First-principles data

| formula | space group | theory | remark | result | lab value |
|---|---|---|---|---|---|
| Si6Ge2CSn3 | Cm | SevenNet-0 (machine-learned potential) | doubtful: it relaxed to a cell whose proportions differ from the given one's by over 8% | Voigt–Reuss–Hill shear modulus 20.14 GPa; VRH Young's modulus 53.84 GPa; highest Gamma-point phonon wavenumber of the calculated cell 536.5 1/cm; Poisson's ratio from the Hill-averaged bulk and shear moduli 0.337; empirically estimated Vickers hardness 3.041 GPa; v_L (polycrystal) 4.367 km/s | - |
| HfTaC2 | P4/mmm | PET-OMAD-S (machine-learned potential) | - | Voigt–Reuss–Hill shear modulus 168.0 GPa; VRH Young's modulus 416.8 GPa; elastic constant C11 476.6 GPa; elastic constant C12 224.4 GPa; elastic constant C13 95.38 GPa; elastic constant C33 624.6 GPa | HfTaC2 (alloy, Fm-3m): Young's modulus 559.3 GPa |
| ScNbSi4 | F222 | PET-OMat-S (machine-learned potential) | - | Voigt–Reuss–Hill shear modulus 90.09 GPa; VRH Young's modulus 219.2 GPa | - |
| Ti4Ni4SnGeSi2 | Pm | PET-OMat-S (machine-learned potential) | - | Voigt–Reuss–Hill shear modulus 66.79 GPa; VRH Young's modulus 174.6 GPa; highest Gamma-point phonon wavenumber of the calculated cell 394.7 1/cm; E_mix (ref. Ti2Ni2GeSi and Ti2Ni2SnSi, both Pmn21) 10.98 meV/atom | - |
| InGaS3 | R32 | PET-MAD-S 1.6 (machine-learned potential) | - | Voigt–Reuss–Hill shear modulus 26.34 GPa; VRH Young's modulus 71.84 GPa; elastic constant C11 138.3 GPa; elastic constant C12 81.31 GPa; elastic constant C13 54.64 GPa; elastic constant C33 135.8 GPa | - |
| TaSiC2 | P3m1 | SevenNet-l3i5 (machine-learned potential) | - | Voigt–Reuss–Hill shear modulus 67.45 GPa; VRH Young's modulus 181.5 GPa; elastic constant C11 305.2 GPa; elastic constant C12 128.3 GPa; elastic constant C13 148.6 GPa; elastic constant C33 304.4 GPa | - |
| YGa2AlN4 | P2/m | DFT (PBE) | - | Voigt–Reuss–Hill shear modulus 92.83 GPa; VRH Young's modulus 234.0 GPa | - |
| Sc4O3SeS2 | C2 | SevenNet-l3i5 (machine-learned potential) | - | Voigt–Reuss–Hill shear modulus 32.83 GPa; VRH Young's modulus 88.63 GPa; highest Gamma-point phonon wavenumber of the calculated cell 425.0 1/cm; E_mix (ref. Sc4O3S3 and Sc4O3Se3, both R32) 1.782 meV/atom; Poisson's ratio from the Hill-averaged bulk and shear moduli 0.350; v_L (polycrystal) 6.178 km/s | - |
| Ga2AlBN2P2 | Pm | DFT (PBEsol) | - | Voigt–Reuss–Hill shear modulus 78.69 GPa; VRH Young's modulus 197.7 GPa; highest Gamma-point phonon wavenumber of the calculated cell 830.1 1/cm; E_mix (ref. GaAlNP and GaBNP, both Pmn21) 65.45 meV/atom; Poisson's ratio from the Hill-averaged bulk and shear moduli 0.256; empirically estimated Vickers hardness 11.88 GPa | - |
| Zn6SSe5 | Cm | Stillinger-Weber (force field) | - | Voigt–Reuss–Hill shear modulus 29.59 GPa; VRH Young's modulus 77.87 GPa; Poisson's ratio from the Hill-averaged bulk and shear moduli 0.316; v_L (polycrystal) 4.650 km/s; aggregate shear-wave velocity V_S 2.412 km/s; θ_D from elastic constants 285.6 K | - |
| chalcopyrite-type ZnSiP2 | - | MACE-MPA-0 (machine-learned potential) | - | Voigt–Reuss–Hill shear modulus 43.56 GPa; VRH Young's modulus 112.8 GPa; elastic constant C11 135.1 GPa; elastic constant C12 71.18 GPa; elastic constant C13 73.36 GPa; elastic constant C33 122.1 GPa | - |
| CdZn5Se6 | P3m1 | SevenNet-0 (machine-learned potential) | - | Voigt–Reuss–Hill shear modulus 19.43 GPa; VRH Young's modulus 52.07 GPa; elastic constant C11 80.13 GPa; elastic constant C12 43.85 GPa; elastic constant C13 35.42 GPa; elastic constant C33 98.69 GPa | - |